Computed values

## CsUAuSe3 (Cmcm)
HSE06 results
remark: doubtful: the result may have an error that comes from the set-up or the analysis
largest atomic spin magnetic moment: 1.951 μB

## Sr₂NiSeO₆ (No. 87), with the lattice vectors of Sr₂NiTeO₆
r2SCAN+rVV10 results
largest atomic spin magnetic moment: 1.685 μB

## MnC₁₈N₅H₁₆O₄ (No. 2)
r2SCAN+rVV10 results
largest atomic spin magnetic moment: 3.345 μB

## Rb₂VI₅Br (No. 107)
PBEsol results
largest atomic spin magnetic moment: 1.239 μB

## BaSrMnZn₂As₂O₂ (No. 107), under biaxial strain of +1% in the (001) plane
HSE06 results
largest atomic spin magnetic moment: 4.470 μB

## Sr₂Ag₂CoO₂Se₂ (No. 139)
HSE06 results
largest atomic spin magnetic moment: 2.666 μB
observed: ordered moment = 3.7 μB (for Co, 5 K, powder neutron diffraction)

## V5Te8 (C2/m)
HSE06 results
largest atomic spin magnetic moment: 2.070 μB

## CuSnF₆ (No. 87)
HLE17 results
largest atomic spin magnetic moment: 0.767 μB

## Cu₂FeAlO₄ (No. 164)
HSE06 results
largest atomic spin magnetic moment: 1.040 μB

## Tl2RuCl2Br4 (C2/m)
r2SCAN results
largest atomic spin magnetic moment: 1.510 μB

## BaFePtO₆ (No. 163), with the lattice vectors of BaRuPtO₆
HSE06 results
largest atomic spin magnetic moment: 2.937 μB

## La₂Ni₂O₅ (No. 15), at 6 GPa
r2SCAN results
largest atomic spin magnetic moment: 1.569 μB

## SrCuCrS₃ (No. 11), uudd state
HSE06 results
largest atomic spin magnetic moment: 2.930 μB

## Tl2MnSnTe4 (I-42m), +2% biaxial strain in the (001) plane
r2SCAN results
largest atomic spin magnetic moment: 4.372 μB
strain energy per atom: 3.168 meV atom⁻¹
mean biaxial stress (tension positive): 0.785 GPa

## Mn₂CrGeS₆ (No. 146), ε_[0001] = +3%, uniaxial
HISS results
largest atomic spin magnetic moment: 3.944 μB

## Mn₂As₂O₇ (No. 12), antiferromagnetic order between adjacent (001) planes
PBEsol results
largest atomic spin magnetic moment: 4.335 μB
total energy relative to the ferromagnetically initialized calculation: -20.58 meV per Mn atom

## Sr₂ScRuO₆ (No. 12)
r2SCAN results
largest atomic spin magnetic moment: 2.041 μB
observed: Sr2ScRuO6 (P21/c): ordered moment = 1.97 μB (for Ru, 3 K, neutron powder diffraction)

## Ba₂NiF₆ (No. 164)
PBEsol+U results
largest atomic spin magnetic moment: 1.764 μB
observed: Ba2NiF6 (tetragonal, I4/mmm): ordered moment = 1.9 μB (for Ni, 4.2 K)

## ZnMn₂TiO₆ (No. 146), under biaxial strain of -0.75% in the (0001) plane
rMS-RPBEl results
largest atomic spin magnetic moment: 4.382 μB

## Pb₂CoO₂Cl₂ (No. 139)
HSE06 results
largest atomic spin magnetic moment: 2.709 μB

## Cu₂Cr₃SbSe₈ (No. 166), 120° spin configuration
WC results
largest atomic spin magnetic moment: 2.561 μB
ΔE relative to the FM-initialised state: 56.98 meV per Cr atom

## Mn2HfTeO8 (Cmmm), spins alternating (001) planes
mBEEF results
largest atomic spin magnetic moment: 3.712 μB
total energy relative to the ferromagnetically initialized calculation: -372.5 meV per Mn atom

## Hf₂TiO₅ (No. 36), at 4 GPa
r2SCAN results
largest atomic spin magnetic moment: 1.295 μB

## Ag₂CoSnS₄ (No. 82), under biaxial strain of -1% in the (001) plane
r2SCAN results
largest atomic spin magnetic moment: 2.344 μB
strain energy per atom: 0.740 meV atom⁻¹
mean biaxial stress (tension positive): -0.527 GPa